{"formula": "MgYZn2Ga", "sg": "I-4m2", "xc": "PET-OMat-S (machine-learned potential)", "ΔEf [eV atom⁻¹]": -0.3}
{"formula": "In3GaAlN5", "sg": "R3m", "case": "+1.5% biaxial strain in the (10-10) plane", "xc": "r2SCAN", "mean atomic volume [Å^3/atom]": 14}
{"formula": "MgLaRh4", "sg": "F-43m", "xc": "PBEsol", "remark": "without LO-TO splitting", "highest Γ-point phonon frequency [cm-1]": 274}
{"formula": "La2CuZn", "sg": "Pmm2", "xc": "PET-OMat-S (machine-learned potential)", "bulk modulus [GPa]": 34}
{"formula": "K2GaH5", "sg": "P4/mmm", "xc": "MS2", "ΔEf [eV atom⁻¹]": -0.2}
{"formula": "CsRbCa2P2", "sg": "P4mm", "xc": "PBEsol", "Debye temperature from elastic constants [K]": 205.5}
{"formula": "Heusler ScCu₂In", "case": "-1% biaxial strain in the (001) plane", "xc": "r2SCAN", "mean atomic volume [Å^3/atom]": 16, "experimental value": "unstrained ScCu2In (Fm-3m): volume 16.09 Å³/atom (diffraction)"}
{"formula": "orthorhombic K₂Na₂HfTe₄", "sg": "C222", "xc": "PET-OMat-S (machine-learned potential)", "ΔEf [eV atom⁻¹]": -0.9}
{"formula": "tetragonal NiPd₄Al₅", "sg": "P4/mmm", "xc": "PET-OMat-S (machine-learned potential)", "ΔEf [eV atom⁻¹]": -0.8}
{"formula": "monoclinic K₂SnMg₂Te₄", "sg": "C2/m", "xc": "MS1", "remark": "doubtful", "electron band mass [m_0]": 0.57}
{"formula": "monoclinic Cs₂KRbPt₂C₄", "sg": "Cm", "xc": "N12", "remark": "doubtful: differences from other cells or methods may come from unequal k-meshes, smearings or other settings", "maximum zone-centre vibrational frequency of the computational cell [cm-1]": 1888}
{"formula": "rhombohedral FeRu₂In", "sg": "R3̄m", "xc": "LDA", "magnetic moment per atom [Bohr magnetons per atom]": 0.0}